Formula; Symmetry; System; Method; Result; measured
Mn3Al2Si3; P-1, No. 2; -; r2SCAN; "cell parameter a 4.622 angstrom; length of lattice vector b 6.377 angstrom; c-axis length 7.527 angstrom"; -
In3AlP2As2; Amm2; Ge substituting for As, 1 in 8; r2SCAN; "cell parameter a 4.145 angstrom; length of lattice vector b 8.327 angstrom; c-axis length 11.90 angstrom; average nearest-neighbor distance at the 4-coordinate dopant site 2.570 angstrom; relative change in mean atomic volume 0.169 %"; -
1T'-TaTe2; -; titanium-for-tantalum substitution (site 1 of 2), 1 out of 9; r2SCAN+D3(BJ); "cell parameter a 14.79 angstrom; length of lattice vector b 3.667 angstrom; c-axis length 9.423 angstrom; average nearest-neighbor distance at the 6-coordinate dopant site 2.808 angstrom; relative change in mean atomic volume 0.223 %"; -
Zr2Ti3Ir; R-3m, No. 166; vanadium-for-titanium substitution, 1 out of 12; r2SCAN; "cell parameter a 5.564 angstrom; c-axis length 12.21 angstrom; average nearest-neighbor distance at the 12-coordinate dopant site 2.892 angstrom; relative change in mean atomic volume -0.870 %"; -
Ta4RhCo; P4/mcc, No. 124; iron-for-cobalt substitution, 1 out of 4; r2SCAN; "cell parameter a 6.171 angstrom; c-axis length 5.089 angstrom; average nearest-neighbor distance at the 10-coordinate dopant site 2.577 angstrom; relative change in mean atomic volume 0.102 %"; -
Al2O3; C2/c, No. 15; -; HSE06; "cell parameter a 8.756 angstrom; length of lattice vector b 5.703 angstrom; c-axis length 5.088 angstrom; ρ_calc 2.920 g cm⁻³; average distance from each atom to its closest neighbor 1.782 angstrom; lattice angle β of the conventional cell 114.1 deg"; Al2O3 (phase not stated): density 3.99 g/cm³ (298 K)
IrRh; R-3m, No. 166; copper-for-iridium substitution, 1 out of 16; r2SCAN; "cell parameter a 2.699 angstrom; c-axis length 13.21 angstrom; average nearest-neighbor distance at the 12-coordinate dopant site 2.706 angstrom; relative change in mean atomic volume -0.480 %"; -
wurtzite-stannite Cu2ZnGeS4; -; -; HSE06; "cell parameter a 7.459 angstrom; length of lattice vector b 6.546 angstrom; c-axis length 6.204 angstrom"; a = 7.509, b = 6.479, c = 6.192 Å (powder, on the paper's own axes)